{"compound": "Ag1 Ba1 Ta1", "space_group": "P-4m2, tetragonal", "method": "r²SCAN", "enthalpy of formation [eV per atom]": -0.12}
{"compound": "Al9 P1", "space_group": "Pm, monoclinic", "system": "nonmagnetic calculation", "method": "r²SCAN", "enthalpy of formation [eV per atom]": -0.07}
{"compound": "Cu1 Nb1 Si1", "space_group": "P4/nmm, tetragonal", "system": "nonmagnetic calculation", "method": "r2SCAN+rVV10", "enthalpy of formation [eV per atom]": -0.54}
{"compound": "Pt9 Si1", "space_group": "Cmcm, orthorhombic", "method": "r²SCAN", "enthalpy of formation [eV per atom]": -0.22}
{"compound": "SmSF", "space_group": "Cmme", "method": "r2SCAN+rVV10", "enthalpy of formation [eV per atom]": -3.15}
{"compound": "trirutile MgSb2O6", "method": "r²SCAN", "enthalpy of formation [eV per atom]": -1.95, "measured": "formation enthalpy = -1743 kJ/mol, or -2.007 eV/atom (bystromite (tetragonal), powder, 298.15 K, high-temperature oxide melt solution calorimetry)"}
{"compound": "N1 Y1", "space_group": "P6_3/mmc, hexagonal", "method": "r²SCAN", "enthalpy of formation [eV per atom]": -1.85, "measured": "N1 Y1 (cubic, Fm-3m): formation enthalpy = -299.2 kJ/mol (298 K)"}
{"compound": "Ir1 Se5 W1", "space_group": "P1, triclinic", "method": "r2SCAN+rVV10", "enthalpy of formation [eV per atom]": -0.41}
{"compound": "Al2 Fe1 Rh1", "space_group": "Fm-3m, cubic", "system": "nonmagnetic calculation", "method": "r²SCAN", "enthalpy of formation [eV per atom]": -0.63}
{"compound": "ordered Sb2Se1.5S1.5", "space_group": "P2_1/m, monoclinic", "method": "r2SCAN+rVV10", "enthalpy of formation [eV per atom]": -0.30}
{"compound": "In2 O5 Ta2", "space_group": "Cmcm, orthorhombic", "method": "r²SCAN", "enthalpy of formation [eV per atom]": -2.29}
{"compound": "Br3 Rb1 Sr1", "space_group": "Cmcm, orthorhombic", "method": "r²SCAN", "enthalpy of formation [eV per atom]": -2.26}
{"compound": "H3 Mo2 Re2", "space_group": "Pbam, orthorhombic", "method": "GGA-PBEsol", "enthalpy of formation [eV per atom]": -0.07}
{"compound": "Ca2 Mn1 O9 Tc3", "space_group": "Pnma, orthorhombic", "method": "r2SCAN+U", "enthalpy of formation [eV per atom]": -2.29}
{"compound": "Sc1 Ta3", "space_group": "P4/nmm, tetragonal", "method": "r²SCAN", "enthalpy of formation [eV per atom]": 0.10}
{"compound": "Ni2O(SO4)2·9H2O", "space_group": "P1, triclinic", "method": "r2SCAN+rVV10", "enthalpy of formation [eV per atom]": -1.13}
{"compound": "La2 Ni1", "space_group": "Pnma, orthorhombic", "system": "nonmagnetic calculation", "method": "r²SCAN", "enthalpy of formation [eV per atom]": -0.21}
{"compound": "F12 Fe1 Mn3 V2", "space_group": "P2, monoclinic", "method": "r2SCAN+U", "enthalpy of formation [eV per atom]": -2.86}
{"compound": "B20 NiSi", "method": "r²SCAN", "enthalpy of formation [eV per atom]": -0.36, "measured": "NiSi (Pnma): formation enthalpy = -20.6 kcal/mol, or -0.447 eV/atom (298 K)"}
{"compound": "Ni1 Te4 Ti1", "space_group": "P2/c, monoclinic", "method": "r2SCAN+rVV10", "enthalpy of formation [eV per atom]": -0.47}
{"compound": "PtTi2O6", "space_group": "P21/c", "method": "r²SCAN", "enthalpy of formation [eV per atom]": -2.41}
{"compound": "Ba1 Bi1 Cs1", "space_group": "P-62m, hexagonal", "method": "r2SCAN+rVV10", "enthalpy of formation [eV per atom]": -0.85}
{"compound": "Ag1 Hg2 In1 Se4", "space_group": "I-42m, tetragonal", "method": "r2SCAN+rVV10", "enthalpy of formation [eV per atom]": -0.36}
{"compound": "Ca3 N3 Tl1", "space_group": "P4/mmm, tetragonal", "method": "r²SCAN", "enthalpy of formation [eV per atom]": -0.58}